ScI3 (P63/m) (started as P63/m) was studied in rVV10, where its atomic volume equals 40.9 A^3/atom. Within r2SCAN, Ta7Ni (I4/mmm, No. 139) is found to have a calculated density of 16.08 g/cc, an avg. NN distance rNN of 2.791 Å, an a-axis length of 4.555 Å, a unit cell dimension c of 13.20 Å and a ⟨d⟩ from the Ni site to its 8 NNs of 2.785 Å. barium titanium selenide (BaTiSe3) (P6_3/mmc, No. 194) (uniaxial [0001] strain of +1%) was studied in r2SCAN, where its ΔE vs. the undeformed cell equals 0.609 meV/atom and its uniaxial stress (tension positive) equals 0.905 GPa. CuAgHgSnTe4 (I-4) (+2.25% biaxial strain in the (001) plane) was studied in SevenNet-0 (machine-learned potential), where its atomic volume equals 33.5 A^3/atom. AgP2VS6 (P2/c, No. 13) was studied in r2SCAN+D3(BJ), where its a-axis length equals 6.685 Å, its b-axis length equals 10.67 Å, its unit cell dimension c equals 5.847 Å, its calculated density equals 3.419 g/cc, its avg. NN distance rNN equals 2.117 Å and its lattice parameter β (conventional cell) equals 105.7 degrees. Measurements on AgP2VS6 (P2/c) find a = 6.755, b = 10.684, c = 5.921 Å (diffraction, on the paper's own axes). Within DD-RSH-CAM, In2ZrCl6 (P-3m1, No. 164) is found to have a calculated direct gap Eg,dir of 4.545 eV. Within SevenNet-l3i5 (machine-learned potential), MnGaGe (P4/nmm, No. 129) is found to have an atomic volume of 15.3 A^3/atom. RbAgBr3 (I4/m, No. 87) (uniaxial [100] strain of +1%) was studied in PET-MAD-S 1.6 (machine-learned potential) (remark: doubtful), where its ΔE vs. the undeformed cell equals 0.029 meV/atom and its uniaxial stress (tension positive) equals 0.081 GPa. Within HSE06, paramontroseite vanadium(IV) oxide (uniaxial [001] strain of -2%) (remark: doubtful) is found to have a calculated bandgap of 0.87 eV. Measurements on unstrained VO2 (monoclinic) find a band gap of 0.7 eV (semiconducting phase below 67 C). Within PBEsol, copper iron tin sulphide (Cu2FeSnS4) (Fmm2, No. 42) is found to have a largest local spin magnetic moment μ_spin of 2.977 μB. Cd3Sn2Se2Te3 (C2/m, No. 12) was studied in PBEsol, where its heat of formation equals -0.34 eV per atom. Within PBEsol, LaTa2Ge2 (I4/mmm, No. 139) (biaxial ε∥ = -1.5%, (100) plane) is found to have an atomic volume of 20.0 A^3/atom. Np2Rh2Sn (P4/mbm, No. 127) was studied in PBEsol, where its lowest zone-centre optic mode frequency (negative when imaginary) equals 53.92 cm⁻¹. Sc2TiInO6 (R3, No. 146) was studied in LDA (remark: doubtful: the smearing may have much effect on the result), where its total magnetic moment per atom equals 0.08 μB per atom. InGa3PSb3 (Amm2, No. 38) was studied in PBEsol, where its lowest zone-centre optic mode frequency (negative when imaginary) equals 41.25 cm⁻¹, its reflectivity at 589 nm equals 43.48 %, its real refractive index (589 nm) equals 4.201, its real refractive index (193 nm) equals 0.749 and its extinction coefficient at 193 nm equals 2.261. Within optB88-vdW, Ba3In2O6 (I4/mmm, No. 139) (uniaxial [100] strain of -1.5%) is found to have an orientationally averaged effective hole mass (harmonic average) of 1.018 mₑ. SnGe2Br6 (C2/m, No. 12) was studied in rev-vdW-DF2 (remark: doubtful), where its orientationally averaged effective hole mass (harmonic average) equals 1.682 mₑ. C6H16CoN10O8 (P-1) was studied in r2SCAN+D3(BJ), where its atomic volume equals 8.4 A^3/atom. When C6H16CoN10O8 (P-1) is measured, the volume is 8.76 Å³/atom (193 K, diffraction). TaWIr3Co3 (Amm2, No. 38) (at a pressure of 5 GPa) was studied in PBEsol, where its density of electronic states g(E) within roughly 0.2 eV on either side of the Fermi level equals 0.674 states/eV per atom, its electron spin polarization in an energy window around EF equals 1.34 % and its largest local spin magnetic moment μ_spin equals 0.059 μB. Within r2SCAN, calcium metaniobate (CaNb2O6) (P4/mmm, No. 123) (remark: doubtful) is found to have an electron band mass of 0.43 mₑ. Within DD-r2SCANH, elemental nitrogen (N) (P6_3/mmc, No. 194) (biaxial ε∥ = -1%, (0001) plane) is found to have a calculated bandgap of 14.43 eV. When N2 (Pa-3) is measured, the optical gap is 8.5 eV (film, 6 K, VUV absorption). Within HSE06, SnHgZn2S4 (I-42m, No. 121) (biaxial ε∥ = -2%, (001) plane) is found to have an a-axis length of 5.589 Å, a unit cell dimension c of 12.31 Å, a calculated density of 4.993 g/cc, an avg. NN distance rNN of 2.441 Å, a shortest bond length from Zn to its first coordination sphere of 2.367 Å and a maximum first-shell bond length around zinc of 2.367 Å. V2CrMo (P4/mmm) (on the lattice of V2CrMn) was studied in PBEsol, where its density of electronic states g(E) within roughly 0.2 eV on either side of the Fermi level equals 0.642 states/eV per atom, its mean Fermi velocity ⟨vF⟩ equals 6.451 10⁵ m/s, its Hill shear modulus equals 111.3 GPa, its VRH Young's modulus equals 302.9 GPa, its elastic constant C11 equals 500.3 GPa and its elastic constant C12 equals 336.7 GPa. LiYTi2O6 (R3) (-0.5% uniaxial strain along [11-20]) was studied in r2SCAN (remark: doubtful), where its orientationally averaged effective hole mass (harmonic average) equals 6.032 mₑ.